monoclinic In8P3As5 in Pm, no. 6, (001)-plane biaxial strain: -1%
functional: PET-OMat-S+D3(BJ) (machine-learned potential)
mean atomic volume: 27.0 Å³ per atom

rock-salt CuCl
functional: CHGNet 0.3.0 (machine-learned potential)
mean atomic volume: 16.7 Å³ per atom
experiment: CuCl (P63mc): volume = 21.25 Å³/atom (diffraction)

cubic LiPdIn2 in Fm-3m, no. 225
functional: DFT (LDA)
mean atomic volume: 16.7 Å³ per atom

tetragonal Rh2Cu in I4/mcm, no. 140, (100)-plane biaxial strain: +1.5%
functional: DFT (PBE)
mean atomic volume: 13.9 Å³ per atom

orthorhombic SrPbSn2O6 in Pmm2, no. 25
functional: DFT (PBEsol)
mean atomic volume: 13.6 Å³ per atom

L11 CoPt
functional: PET-OMat-S (machine-learned potential)
mean atomic volume: 13.6 Å³ per atom
experiment: CoPt (P4/mmm): volume = 13.34 Å³/atom (diffraction)

monoclinic LiBaB3S6 in Cc, no. 9, (001)-plane biaxial strain: +3%
functional: DFT (PBE)
mean atomic volume: 23.8 Å³ per atom
experiment: unstrained LiBaB3S6 (Cc): volume = 22.00 Å³/atom (diffraction)

monoclinic Ir2Co3Ni in C2/m, no. 12
functional: DFT (PBEsol)
mean atomic volume: 11.8 Å³ per atom